DFT results

rVV10 run on Fe2AsBr [P3m1], at 4 GPa finished: atomic volume = 18.7 A^3/atom
GFN1-xTB (tight binding) run on rhombohedral Co3NiSi8 [R-3m], -1% axial strain in the [1-100] direction finished: atomic volume = 13.9 A^3/atom
rigid-ion Morse (force field) run on orthorhombic Ba2SiO4, -1.5% biaxial strain parallel to (010) finished: atomic volume = 16.2 A^3/atom; vs experimental value: unstrained Ba2SiO4 (Pnma): volume 15.84 Å³/atom (diffraction)
PBE+D3(BJ) run on hexagonal VMoS4 [P-6m2] finished: atomic volume = 16.9 A^3/atom
PET-OMat-S (machine-learned potential) run on orthorhombic ZrNb3 [Cmmm] finished: atomic volume = 19.4 A^3/atom
GGA-PBEsol run on rhombohedral AgLiCl2 [R-3m], -0.5% axial strain in the [0001] direction finished: atomic volume = 18.5 A^3/atom
LDA run on Ni2GeSi [Cm] finished: atomic volume = 12.1 A^3/atom
PBE+U run on monoclinic CaCo3Ge4O12 [C2] finished: atomic volume = 12.1 A^3/atom
GFN1-xTB (tight binding) run on Zr2SnPtS8 [C2/m], +2.4% biaxial strain in the (100) plane finished: atomic volume = 20.6 A^3/atom
r²SCAN run on orthorhombic YSc2In2N5 [Immm], +1.6% biaxial strain parallel to (001) finished: atomic volume = 12.9 A^3/atom
GGA-PBEsol run on rhombohedral VTiCN [R3m], +2.4% axial strain in the [0001] direction finished: atomic volume = 9.2 A^3/atom
rev-vdW-DF2 run on trigonal AlB5N4P2 [P3m1], P = 1 GPa finished: atomic volume = 10.7 A^3/atom